Mo₃NbSe₈ (P6̄m2) | rev-vdW-DF2 | atomic volume 20.8 Å³/atom
ordered Cd₀.₈Hg₀.₂Te₀.₄Se₀.₆ (Cm), under biaxial strain of +3% in the (100) plane | r²SCAN | atomic volume 32.5 Å³/atom
Hf₄MgN₂Se (P6̄m2) | GGA-PBEsol | atomic volume 15.9 Å³/atom
Zn₂In₂S₅ (R3m) | r2SCAN+D3(BJ) | atomic volume 21.7 Å³/atom [lab value: volume 22.00 Å³/atom (diffraction)]